{"formula": "Ni", "sg": "Fm-3m", "experiment": "C12 150 GPa (rounded values), C44 118.5 GPa (single crystal, magnetically saturated), ordered moment 0.6 μB (for Ni, reduced to saturation at 0 K), transverse speed of sound 3000 m/s (298 K), Debye temperature 456 K (calorimetric, specific-heat curve fitting)", "xc": "PBEsol", "elastic constant C12 [GPa]": 184.0, "elastic constant C44 [GPa]": 147.7, "largest spin moment on one atom [μB]": 0.616, "transverse speed of sound in a polycrystal [km/s]": 3.355, "elastic Debye temperature [K]": 511.4}
{"formula": "MnFePd2", "sg": "I4/mmm", "case": "at the lattice parameters of TiFePd2", "xc": "r2SCAN", "elastic constant C12 [GPa]": 136.3, "elastic constant C13 [GPa]": 130.0, "elastic constant C33 [GPa]": 203.3, "elastic constant C44 [GPa]": 48.63, "largest spin moment on one atom [μB]": 4.080, "Poisson's ratio (Hill average)": 0.370}
{"formula": "Ti3Si", "sg": "Fm-3m", "xc": "optB86b-vdW", "elastic constant C12 [GPa]": 128.0, "elastic constant C44 [GPa]": 70.38, "largest spin moment on one atom [μB]": 0.807, "Poisson's ratio (Hill average)": 0.377, "longitudinal speed of sound in a polycrystal [km/s]": 6.303, "transverse speed of sound in a polycrystal [km/s]": 2.799}
{"formula": "MnIn2", "sg": "P4/mmm", "xc": "r2SCAN", "elastic constant C12 [GPa]": 2.42, "elastic constant C13 [GPa]": 34.70, "elastic constant C44 [GPa]": 35.32, "largest spin moment on one atom [μB]": 3.664, "longitudinal speed of sound in a polycrystal [km/s]": 3.627, "transverse speed of sound in a polycrystal [km/s]": 2.141}
{"formula": "HfMnIrRh", "sg": "F-43m", "xc": "SOGGA11", "elastic constant C12 [GPa]": 164.1, "elastic constant C44 [GPa]": 91.66, "largest spin moment on one atom [μB]": 3.880, "Poisson's ratio (Hill average)": 0.363, "longitudinal speed of sound in a polycrystal [km/s]": 4.320, "transverse speed of sound in a polycrystal [km/s]": 2.006}
{"formula": "TiNiCo2", "sg": "P4/mmm", "xc": "PBEsol", "elastic constant C12 [GPa]": 173.5, "elastic constant C13 [GPa]": 172.7, "elastic constant C33 [GPa]": 289.1, "elastic constant C44 [GPa]": 152.4, "largest spin moment on one atom [μB]": 0.874, "Poisson's ratio (Hill average)": 0.287}
{"formula": "ReFe2Al", "sg": "F-43m", "case": "at the lattice parameters of MnFe2Al", "xc": "PBEsol", "elastic constant C12 [GPa]": 245.0, "elastic constant C44 [GPa]": 162.1, "largest spin moment on one atom [μB]": 1.739, "Poisson's ratio (Hill average)": 0.347}
{"formula": "Cr2SnC", "sg": "R3m", "xc": "PBEsol", "elastic constant C12 [GPa]": 93.17, "elastic constant C13 [GPa]": 113.4, "elastic constant C33 [GPa]": 286.0, "elastic constant C44 [GPa]": 52.45, "largest spin moment on one atom [μB]": 0.958, "Poisson's ratio (Hill average)": 0.326}
{"formula": "CoPt2Cu", "sg": "P4/mmm", "xc": "PBEsol", "elastic constant C12 [GPa]": 122.1, "elastic constant C13 [GPa]": 190.7, "elastic constant C33 [GPa]": 301.6, "elastic constant C44 [GPa]": 125.5, "largest spin moment on one atom [μB]": 1.928, "Poisson's ratio (Hill average)": 0.312}
{"formula": "CoIn", "sg": "Pm-3m", "xc": "r2SCAN", "elastic constant C12 [GPa]": 96.33, "elastic constant C44 [GPa]": 85.57, "largest spin moment on one atom [μB]": 0.930, "Poisson's ratio (Hill average)": 0.277, "longitudinal speed of sound in a polycrystal [km/s]": 4.721, "transverse speed of sound in a polycrystal [km/s]": 2.620}
{"formula": "L12 triiron aluminide", "sg": "Pm-3m", "experiment": "Fe3Al (Fm-3m): ordered moment 1.5 μB (for Fe)", "xc": "PBEsol", "elastic constant C12 [GPa]": 173.6, "elastic constant C44 [GPa]": 139.7, "largest spin moment on one atom [μB]": 2.271, "Poisson's ratio (Hill average)": 0.361}
{"formula": "Pd2CoIn", "sg": "P4/mmm", "xc": "r2SCAN", "elastic constant C12 [GPa]": 117.0, "elastic constant C13 [GPa]": 125.7, "elastic constant C33 [GPa]": 203.2, "elastic constant C44 [GPa]": 78.49, "largest spin moment on one atom [μB]": 1.998, "Poisson's ratio (Hill average)": 0.327}
{"formula": "Ru3Ge", "sg": "Pm-3m", "xc": "PBEsol", "elastic constant C12 [GPa]": 269.1, "elastic constant C44 [GPa]": 45.38, "largest spin moment on one atom [μB]": 0.173, "Poisson's ratio (Hill average)": 0.461, "longitudinal speed of sound in a polycrystal [km/s]": 5.139, "transverse speed of sound in a polycrystal [km/s]": 1.379}
{"formula": "Rh2CoPb", "sg": "I4/mmm", "xc": "LDA", "elastic constant C12 [GPa]": 179.0, "elastic constant C13 [GPa]": 190.8, "elastic constant C33 [GPa]": 286.7, "elastic constant C44 [GPa]": 91.41, "largest spin moment on one atom [μB]": 1.626, "magnetocrystalline anisotropy (positive for an easy axis) [meV/atom]": -0.084}
{"formula": "TbPtAs", "sg": "F-43m", "xc": "BEEF-vdW", "elastic constant C12 [GPa]": 70.96, "elastic constant C44 [GPa]": 22.20, "largest spin moment on one atom [μB]": 5.732, "Poisson's ratio (Hill average)": 0.379, "longitudinal speed of sound in a polycrystal [km/s]": 3.374, "transverse speed of sound in a polycrystal [km/s]": 1.492}